First-principles data

With DFT (PBEsol), we obtain for PdAuAgCu in P4mm (remark: without LO-TO splitting) a highest optical phonon frequency at Γ of 222 cm-1. Calculations on ordered GaTeBr0.5I0.5 in Cm (at the lattice parameters of Al2Te2BrI) with r2SCAN+D3(BJ) (remark: without LO-TO splitting) yield a highest optical phonon frequency at Γ of 289 cm-1. Calculations on ordered HgS0.25Se0.75 in Cm (at the lattice parameters of Cd4SSe3) with DFT (r2SCAN) (remark: without LO-TO splitting) yield a highest optical phonon frequency at Γ of 245 cm-1. With DFT (PBEsol), we obtain for Pb3Se2Te in Imm2 (at the lattice parameters of Hg3Se2Te) (remark: without LO-TO splitting) a highest optical phonon frequency at Γ of 165 cm-1. Calculations on ZrMo2C in Cmmm with DFT (PBEsol) (remark: without LO-TO splitting) yield a highest optical phonon frequency at Γ of 677 cm-1. With PET-OMat-S+D3(BJ) (machine-learned potential), we obtain for RbLiSnCl6 in P312 (-0.8% (0001) biaxial strain) (remark: without LO-TO splitting) a highest optical phonon frequency at Γ of 317 cm-1. Calculations on ScTi3Sb2P2 in P3m1 with DFT (PBEsol) (remark: without LO-TO splitting) yield a highest optical phonon frequency at Γ of 409 cm-1. With PET-MAD-S 1.6 (machine-learned potential), we obtain for V4C3 in Cmmm (remark: without LO-TO splitting) a highest optical phonon frequency at Γ of 763 cm-1. Calculations on Li4AgCl5 in R3m with PET-OMat-S (machine-learned potential) (remark: without LO-TO splitting) yield a highest optical phonon frequency at Γ of 407 cm-1. Calculations on MgFeF6 in R-3 with DFT (r2SCAN) (remark: without LO-TO splitting) yield a highest optical phonon frequency at Γ of 614 cm-1. With DFT (PBEsol), we obtain for CuBi2MnO6 in C2/m (remark: not the ground state; without LO-TO splitting) a highest optical phonon frequency at Γ of 621 cm-1. With DFT (r2SCAN), we obtain for Rb2PbCl6 in P-3m1 (remark: without LO-TO splitting) a highest optical phonon frequency at Γ of 274 cm-1. Calculations on 2H-tungsten(IV) selenide (-1.5% [11-20] uniaxial strain) with rev-vdW-DF2 (remark: without LO-TO splitting) yield a highest optical phonon frequency at Γ of 302 cm-1. Experimentally, unstrained WSe2 (P63/mmc) has a highest zone-centre phonon of 310 cm⁻¹ (resonant Raman scattering). Calculations on Al2Se5 in I4/m (+1% [100] uniaxial strain) with DFT (r2SCAN) (remark: without LO-TO splitting) yield a highest optical phonon frequency at Γ of 416 cm-1. With DFT (PBEsol), we obtain for Ta4CO in C2/m (at the lattice parameters of Ta4CN) (remark: without LO-TO splitting) a highest optical phonon frequency at Γ of 675 cm-1. With PET-MAD-S 1.6 (machine-learned potential), we obtain for CaPt4Ag in F-43m (remark: without LO-TO splitting) a highest optical phonon frequency at Γ of 244 cm-1. Calculations on Ag4ZnCuAl2 in Cmmm (on the lattice of Pd4ZnCuAl2) with DFT (PBEsol) (remark: without LO-TO splitting) yield a highest optical phonon frequency at Γ of 315 cm-1. With DFT (PBEsol), we obtain for tetragonal YNbO4 in I41/a (+2.4% biaxial strain in the (001) plane, other dimensions held) (remark: without LO-TO splitting) a highest optical phonon frequency at Γ of 768 cm-1. Experimentally, unstrained YNbO4 (M fergusonite (monoclinic), C2/c) has a highest zone-centre phonon of 832 cm⁻¹ (Raman-active modes only, Raman spectroscopy). With MACE-MPA-0 (machine-learned potential), we obtain for Y2CuZnAs2O2 in P-4m2 (remark: without LO-TO splitting) a highest optical phonon frequency at Γ of 468 cm-1. With r2SCAN+rVV10, we obtain for GeBi2Se4 in R-3m (1 GPa) (remark: without LO-TO splitting) a highest optical phonon frequency at Γ of 191 cm-1. Calculations on thallous fluoride in P4/nmm (0.5 GPa) with rVV10 (remark: without LO-TO splitting) yield a highest optical phonon frequency at Γ of 201 cm-1. With GFN1-xTB (tight binding), we obtain for Cu7Ge in Fm-3m (remark: without LO-TO splitting) a highest optical phonon frequency at Γ of 147 cm-1. With DFT (r2SCAN), we obtain for WAlO4 in Cmmm (-2% (001) biaxial strain) (remark: without LO-TO splitting) a highest optical phonon frequency at Γ of 938 cm-1. Calculations on AgNi2Ga in P4/mmm with HSEsol (remark: without LO-TO splitting) yield a highest optical phonon frequency at Γ of 263 cm-1. Calculations on hexagonal Pd2Ge in P-62m with DFT (r2SCAN) (remark: without LO-TO splitting) yield a highest optical phonon frequency at Γ of 237 cm-1. With PET-OMat-S (machine-learned potential), we obtain for Sc2InYN4 in P2/m (remark: without LO-TO splitting) a highest optical phonon frequency at Γ of 593 cm-1. Calculations on RbCsGaF5 in Pmmm with DFT (PBEsol) (remark: without LO-TO splitting) yield a highest optical phonon frequency at Γ of 498 cm-1. Calculations on CoNiCd2 in P4/mmm with SevenNet-0 (machine-learned potential) (remark: doubtful: it relaxed to a cell whose proportions differ from the given one's by over 8%; without LO-TO splitting) yield a highest optical phonon frequency at Γ of 207 cm-1. With HSE12, we obtain for BaNi2P2 in I4/mmm (+3.6% (001) biaxial strain) (remark: without LO-TO splitting) a highest optical phonon frequency at Γ of 337 cm-1. Calculations on fluorite-type platinum dialuminide in Fm-3m (-3.6% uniaxial deformation along [001], cell otherwise fixed) with DFT (r2SCAN) (remark: without LO-TO splitting) yield a highest optical phonon frequency at Γ of 341 cm-1. Calculations on Ge3Ga3Sb3SeS2 in P31m (-1% [11-20] uniaxial strain) with HSE06+D3(BJ) (remark: without LO-TO splitting) yield a highest optical phonon frequency at Γ of 315 cm-1. With PBEsol+D3(BJ)-ATM, we obtain for tetradymite-type Sb2SeTe2 in R-3m (at 1 GPa) (remark: without LO-TO splitting) a highest optical phonon frequency at Γ of 184 cm-1. Experimentally, Sb2SeTe2 (rhombohedral tetradymite-type, R-3m) at ambient pressure has a highest zone-centre phonon of 168 cm⁻¹ (300 K, polarised micro-Raman).